Within HSE06@PBE, SnGeO4 (space group Cmmm) (at 5 GPa) is found to have a calculated Eg^dir of 3.081 eV.

Within DFT-PBE, Ca2TiSnO6 (space group Pmm2) is found to have a calculated energy gap of 2.70 eV.

Within r²SCAN+rVV10, CdSnGe₂O₇ (space group C2) (under biaxial strain of -2.4% in the (001) plane) is found to have a hole conductivity effective mass (directional harmonic mean) of 2.211 m₀, an E_strained − E_unstrained of 8.666 meV/atom and an average in-plane stress (σxx + σyy)/2 (tensile > 0) of -4.241 GPa.

ScGa₂Al₂N₅ (space group P1̄) was studied in PET-OMat-S+D3(BJ) (machine-learned potential), where its volume per atom equals 9.4 Å³/atom.

Within DFT-PBEsol, ordered Si₂.₅Ge₀.₅P₄ (space group Pm) is found to have a formation energy of 0.03 eV per atom.

A 2D sheet of germanium monosulfide (uniaxially strained in-plane by +1.6%, normal to a shortest lattice vector) was studied in DFT-PBEsol, where its length of lattice vector a equals 3.714 Å, its mean nearest-neighbour (NN) spacing equals 2.378 Å, its z_max − z_min of the atomic positions equals 2.428 Å, its minimum distance from Ge to its nearest neighbors equals 2.378 Å, its longest center-to-vertex distance in the Ge coordination polyhedron equals 2.497 Å and its resulting in-plane strain in the transverse direction equals -0.815 %.

CdZn₂O₃ (space group Imm2) (under biaxial strain of +1.5% in the (001) plane) was studied in PET-MAD-S 1.6 (machine-learned potential) (remark: without LO-TO splitting), where its highest Γ-point phonon frequency equals 538 cm-1.

Measurements on unstrained CuAlO2 (P63/mmc) find a volume of 9.99 Å³/atom (diffraction). Within rigid-ion Morse (force field), 2H-copper aluminum oxide (under biaxial strain of -2% in the (0001) plane) is found to have a volume per atom of 9.5 Å³/atom.